Simulation summary

tetragonal TiCu2Al (P4mm) was studied in GGA-PBE, where its lowest optical phonon at the zone centre (negative if imaginary) equals 170.3 cm⁻¹.
Within GGA-PBE, rhombohedral ordered Mg0.2Cd0.4Zn0.4Te0.1S0.9 (R3m) (large pair separation) (remark: doubtful: the cells may differ in a second way, such as a distortion that only some of them made, so their differences needn't come from the stated change) is found to have an interaction energy of the pair (negative for attraction) of -0.470 eV.
Within GGA-PBEsol, a 2D sheet of monoclinic ordered W0.5Mo0.5Se0.5Te1.5 (C2/m) (2-layer slab) is found to have an ionization energy of 4.60 eV.
A neutral Li vacancy (next to 4 Ga and 4 Li) in Li2RhGa (F-43m) (32-atom cell, from the pure elements) was studied in PET-OMAD-S (machine-learned potential), where its formation energy equals 1.06 eV.
Within GGA-PBE, the (010) face of orthorhombic SnSi5 (Imm2) (H-terminated 17.8 Å slab) (remark: doubtful: it includes the strain energy of another functional's geometry) is found to have a surface energy relative to the bulk and H2 molecules of 0.143 J/m².
orthorhombic GdCo2Ni3 (Cmmm) was studied in r²SCAN (remark: not the ground state), where its computed band gap equals 0.00 eV.
Within GGA-PBEsol, the (11-20) surface of wurtzite CdTe (P63mc) (11.5 Å film) is found to have a mean distance to the nearest neighbour of 2.770 Å, a distance between the film's outermost nuclei of 9.534 Å and a shortest distance between two atoms of 2.736 Å.
orthorhombic GaAl2AsSb2 (Imm2) was studied in rSCAN, where its hole mass (harmonic mean over directions) equals 0.159 m_e.
trigonal CdZn5Se6 (P3m1) was studied in vdW-DF-cx, where its volume equals 23.5 Å³ per atom.
Within GGA-PBE, the (110) surface of cubic BAs (F-43m) (15.3 Å film) is found to have an electron affinity of 4.78 eV.
monoclinic WO3 (P21/c) was studied in GGA-PBE, where its lattice constant a equals 7.737 Å, its lattice constant b equals 7.553 Å and its lattice constant c equals 7.858 Å. In the lab, WO3 (P21/c) shows a = 7.297, b = 7.528, c = 7.68 Å (monoclinic, powder, P21/n setting, XRD Rietveld refinement, on the paper's own axes).
A neutral Al antisite on the As site (site 1 of 2) in trigonal Al6SbAs5 (P31m) (cell size N_atoms = 36) was studied in HSE06, where its computed gap between filled and empty levels equals 0.361 eV and its largest spin moment on one atom equals 0.164 μB.